DFT results

At the PET-OMAD-S (machine-learned potential) level, ordered Cd0.5Zn0.5S (P3m1) shows an average lattice thermal conductivity at room temperature of 6.984 W/(m·K), a κL (⊥ c, 300 K) of 7.369 W/(m·K), a c-axis κ_lat at room temperature of 6.216 W/(m·K) and an isotropic average of the lattice thermal conductivity tensor at room temperature in the absence of isotopic disorder of 7.230 W/(m·K).
According to PET-OMAD-S (machine-learned potential), ordered In0.75Al0.25P (P3m1) has an average lattice thermal conductivity at room temperature of 29.68 W/(m·K), a κL (⊥ c, 300 K) of 33.12 W/(m·K), a c-axis κ_lat at room temperature of 22.80 W/(m·K) and an isotropic average of the lattice thermal conductivity tensor at room temperature in the absence of isotopic disorder of 29.79 W/(m·K).
According to DFT-r2SCAN, zinc-blende cadmium telluride has an average lattice thermal conductivity at room temperature of 6.499 W/(m·K) and an isotropic average of the lattice thermal conductivity tensor at room temperature in the absence of isotopic disorder of 6.639 W/(m·K). Experiment gives it a thermal conductivity of 7.5 W/(m K) (300 K).
At the DFT-r2SCAN level, Cd1 S2 Se1 Zn2 (I-4m2) shows an average lattice thermal conductivity at room temperature of 11.42 W/(m·K), a κL (⊥ c, 300 K) of 12.88 W/(m·K) and an isotropic average of the lattice thermal conductivity tensor at room temperature in the absence of isotopic disorder of 11.96 W/(m·K).
According to DFT-PBEsol, ilmenite-type SnTiO3 (remark: doubtful) has an average lattice thermal conductivity at room temperature of 7.431 W/(m·K) and an isotropic average of the lattice thermal conductivity tensor at room temperature in the absence of isotopic disorder of 7.502 W/(m·K).
At the PET-OMat-S (machine-learned potential) level, ordered AlP0.5As0.5 (Pmc2_1) (uniaxial strain ε = +1% along [100]) shows an average lattice thermal conductivity at room temperature of 38.90 W/(m·K) and an isotropic average of the lattice thermal conductivity tensor at room temperature in the absence of isotopic disorder of 38.90 W/(m·K).
At the PET-OMAD-S (machine-learned potential) level, chalcopyrite zinc silicon nitride (+1.2% (001) biaxial strain) shows an average lattice thermal conductivity at room temperature of 40.80 W/(m·K), a κL (⊥ c, 300 K) of 40.75 W/(m·K), a c-axis κ_lat at room temperature of 40.88 W/(m·K) and an isotropic average of the lattice thermal conductivity tensor at room temperature in the absence of isotopic disorder of 42.69 W/(m·K).
At the DFT-r2SCAN level, ordered In0.25Ga0.25Al0.5Sb (P-4m2) (pressurized to 1 GPa) shows an average lattice thermal conductivity at room temperature of 19.82 W/(m·K), a κL (⊥ c, 300 K) of 21.63 W/(m·K), a c-axis κ_lat at room temperature of 16.22 W/(m·K) and an isotropic average of the lattice thermal conductivity tensor at room temperature in the absence of isotopic disorder of 20.05 W/(m·K).
At the PET-MAD-S 1.6 (machine-learned potential) level, Ga5B3As8 (R3m) shows an average lattice thermal conductivity at room temperature of 28.98 W/(m·K), a κL (⊥ c, 300 K) of 31.92 W/(m·K), a c-axis κ_lat at room temperature of 23.11 W/(m·K) and an isotropic average of the lattice thermal conductivity tensor at room temperature in the absence of isotopic disorder of 29.77 W/(m·K).
According to DFT-r2SCAN, Be1 Te2 Zn1 (P3m1) (-0.75% (0001) biaxial strain) has an average lattice thermal conductivity at room temperature of 21.67 W/(m·K), a κL (⊥ c, 300 K) of 23.71 W/(m·K), a c-axis κ_lat at room temperature of 17.60 W/(m·K) and an isotropic average of the lattice thermal conductivity tensor at room temperature in the absence of isotopic disorder of 23.93 W/(m·K).
At the PET-OMat-S (machine-learned potential) level, rutile SnO2 (P42/mnm) shows an average lattice thermal conductivity at room temperature of 35.30 W/(m·K), a κL (⊥ c, 300 K) of 29.14 W/(m·K), a c-axis κ_lat at room temperature of 47.64 W/(m·K) and an isotropic average of the lattice thermal conductivity tensor at room temperature in the absence of isotopic disorder of 37.20 W/(m·K). Experiment gives SnO2 (P42/mnm) a thermal conductivity of 30.3 W/(m K) (ceramic, 311 K, 98% SnO2, bulk density 6.62 g/cm3), a thermal conductivity of 55 W/(m K) (rutile, in the basal plane) and a thermal conductivity of 51.4 W/(m K) (tetragonal, single crystal, along c, 298 K, laser flash).
According to PET-MAD-S 1.6 (machine-learned potential), ordered AgIn0.5Ga0.5S2 (I-4) has an average lattice thermal conductivity at room temperature of 0.754 W/(m·K), a κL (⊥ c, 300 K) of 0.799 W/(m·K), a c-axis κ_lat at room temperature of 0.665 W/(m·K) and an isotropic average of the lattice thermal conductivity tensor at room temperature in the absence of isotopic disorder of 0.757 W/(m·K).